r2SCAN+D3(BJ) predicts that Sb2S3 (C2/m) has a calculated band gap of 1.34 eV. Experimentally, Sb2S3 (Pnma) has a band gap of 1.62 eV.

GGA-PBEsol predicts that CsPbBr3 (Pm-3m) (on the lattice of CsPbI3) has a calculated band gap of 1.97 eV.

HSE06@PBE predicts that CdCl2 (No. 58) (at the lattice parameters of CaCl2) has a calculated band gap of 3.46 eV. Experimentally, unstrained CdCl2 (phase not stated) has a band gap of 6.7 eV (35 K, approximate, onset of interband transition above exciton peak, reflectance).

GGA-PBE gives VNbCB (No. 160) (+3% axial strain in the [0001] direction) a calculated band gap of 0.00 eV.

GGA-PBE predicts that Cd2TeSe (No. 115) has a calculated band gap of 0.42 eV.

GGA-PBE predicts that a 2D sheet of CoNiO4 (uniaxial Δa/a0 = +2% at fixed transverse dimensions, with a the shortest lattice vector) has a calculated band gap of 0.00 eV.

DFT-LDA predicts that InAl2N3 (No. 156) has a calculated band gap of 1.33 eV.

PBEsol+SOC gives ZrWSi4 (P2) a calculated band gap of 0.00 eV.

HSE06@PBE predicts that MoSSe (P-3m1) (-4.5% biaxial strain in the (0001) plane, other dimensions held) has a calculated band gap of 1.04 eV. Experiment gives MoSSe (P3m1) an optical gap of 1.68 eV (film, 1 layer, photoluminescence).

GGA-PBE predicts that CrSe2 (No. 205) has a calculated band gap of 0.00 eV. Experimentally, CrSe2 (1H (trigonal prismatic) monolayer, P63/mmc) has a band gap of 0.75 eV (monolayer, film, nanostructure, scanning tunneling spectroscopy).

HSE06 hybrid DFT predicts that LaAlH6 (R-3m) (+1% biaxial strain in the (0001) plane, other dimensions held) has a calculated band gap of 3.36 eV.

HSE06@PBE predicts that GeSiO4 (No. 113) has a calculated band gap of 4.96 eV.